DFT results

Formula; Symmetry; System; measured; Theory; Remark; Result
TlBiTe2; R-3m; -; -; PBE+D3; -; theoretical least direct gap 0.32 eV
monoclinic Bi3O4Cl; C2/c, #15; -; -; r2SCAN+rVV10; -; cohesive energy 3.95 eV per atom
cubic Laves phase YAl2; -; -; -; r2SCAN, at 300 K with vibrations; -; volume 20.4 Å³/atom
rock-salt EuSe; -; -; C11 116 GPa (cubic, 77 K), C12 12 GPa (cubic, 77 K); r2SCAN0; -; "isotropic shear modulus 32.2 GPa; isotropic Young's modulus 78.5 GPa; isotropic Poisson's ratio 0.219; elastic constant C11 112 GPa; elastic constant C12 13.5 GPa; elastic constant C13 13.5 GPa"
orthorhombic Tl3PS4; Pnma, #62; based on the r²SCAN-rVV10 crystal structure; band gap 2.2 eV (from P K emission and absorption edges, error 0.3 eV, X-ray emission and absorption); LAK; -; theoretical least direct gap 2.48 eV
LuCoC2; Amm2; -; -; HSE; -; formation energy -0.19 eV/atom
monoclinic Bi3FeMo2O12; C2/c, #15; -; -; revPBE; -; electronic permittivity 5.78
vacancy-ordered double perovskite Cs2TeI6; -; -; -; vdW-DF2; -; theoretical least direct gap 1.29 eV
wurtzite CdS; -; based on the r²SCAN-rVV10 crystal structure; band gap 2.5 eV; HSE06 with spin-orbit coupling; -; theoretical band gap 2.21 eV
elpasolite Cs2AgSbCl6; -; based on the r²SCAN-rVV10 crystal structure; -; B3LYP; -; theoretical band gap 2.52 eV
hexagonal YAlO3; P63/mmc, #194; -; YAlO3 (perovskite, Pnma): formation enthalpy -1813.4 kJ/mol (298 K); B3LYP; -; formation energy -3.60 eV/atom
hetaerolite (ZnMn2O4); -; -; band gap 1.7 eV (spinel, p-type); r2SCAN0; -; theoretical band gap 4.10 eV
claudetite I (As2O3); -; -; a = 4.546, b = 13.001 Å (X-ray diffraction, on the paper's own axes); revPBE; it relaxed far from the starting structure; "lattice constant a 4.796 Å; lattice constant b 17.613 Å; lattice constant c 7.539 Å; cell angle β 126.68 degrees"
orthorhombic Ba3ThSe7; Imm2, #44; -; -; GGA-PBEsol; -; "lattice constant a 5.767 Å; lattice constant b 12.367 Å; lattice constant c 9.426 Å"
monoclinic K2SiO3; P21/c, #14; -; -; r²SCAN; -; "lattice constant a 6.264 Å; lattice constant b 12.772 Å; lattice constant c 15.737 Å; cell angle β 107.32 degrees"
orthorhombic Pb2(VO)3(SeO3)5; Pnma, #62; -; volume 14.74 Å³/atom (293 K, diffraction); GGA-PBEsol; -; volume 14.4 Å³/atom
Si; -; -; bulk modulus 99 GPa (diamond); r2SCANh; -; bulk modulus 99 GPa
V6O13; C2/m; -; -; LDA; -; bulk modulus 206 GPa
alunite (KAl3(SO4)2(OH)6); -; -; -; SCAN; -; "longitudinal speed of sound 7.02 km/s; transverse speed of sound 4.34 km/s; Debye temperature 667 K"
B2 TiCo; Pm-3m; -; C44 68 GPa (rectangular parallelepiped resonance); vdW-DF3-opt2; -; "elastic constant C33 246 GPa; elastic constant C44 63.1 GPa; elastic constant C66 63.1 GPa"
orthorhombic La2ZrS5; Pnma, #62; -; a = 11.478, b = 8.201, c = 7.38 Å (100 K, diffraction, on the paper's own axes); optB88-vdW; -; "lattice constant a 11.521 Å; lattice constant b 8.248 Å; lattice constant c 7.423 Å"
Ti2CS; P63/mmc; -; bulk modulus 191 GPa (powder, 298 K, high-pressure XRD); BLYP; -; bulk modulus 161 GPa
cotunnite-type SrH2; -; -; a = 6.382, b = 3.874, c = 7.322 Å (powder X-ray diffraction, on the paper's own axes); AM05; -; "lattice constant a 6.293 Å; lattice constant b 3.834 Å; lattice constant c 7.229 Å"
orthorhombic CsPbI2Br; Pnma, #62; -; CsPbI2Br (P21/m): volume 48.16 Å³/atom (295 K, diffraction); r²SCAN; -; volume 46.0 Å³/atom